First-principles data

We ran DD-r2SCANH with spin-orbit coupling on chalcopyrite MgSnAs2 (I-42d) and found that its theoretical E_g is 1.3 eV.
We ran HSE06 on calcium yttrium telluride (CaY2Te4) (P2/m) and found that its theoretical E_g is 1.3 eV.
We ran HSE06 on rutile hafnium dioxide and found that its theoretical E_g is 5.6 eV. Measurements on HfO2 (phase not stated) find a band gap of 5.8 eV (approximate value).
When Nd2Zn15Ge2 (R-3m) is calculated with r2SCAN (remark: 4f levels left out), the theoretical E_g is 0.0 eV.
When NdIr3 (R-3m) is calculated with r2SCAN (remark: 4f levels left out), the theoretical E_g is 0.0 eV.
When indium gallium sulfide (InGaS3) (P61) is calculated with HSE06, the theoretical E_g is 3.2 eV. When InGaS3 (P61) is measured, the band gap is 2.73 eV (imaging spectroscopic ellipsometry).
When tantalum niobium carbide (Ta4Nb2C5) (C2/m) is calculated with LDA, the theoretical E_g is 0.0 eV.
When Ag2 P2 Si1 (I-42d) is calculated with DD-RSH-CAM with spin-orbit coupling, the theoretical E_g is 0.7 eV.
We ran HSE06 on cesium neodymium sulfide (CsNdS2) (P63/mmc) (remark: 4f levels left out) and found that its theoretical E_g is 3.1 eV.
We ran r2SCAN on the Hf-Pd-Cu-In compound HfPdCuIn (F-43m) and found that its theoretical E_g is 0.0 eV.
When Al2GeTe (Pmc21) is calculated with HSE06, the theoretical E_g is 1.3 eV.
When Ga2 S5 Te1 (P1) is calculated with r2SCAN+rVV10, the theoretical E_g is 1.8 eV.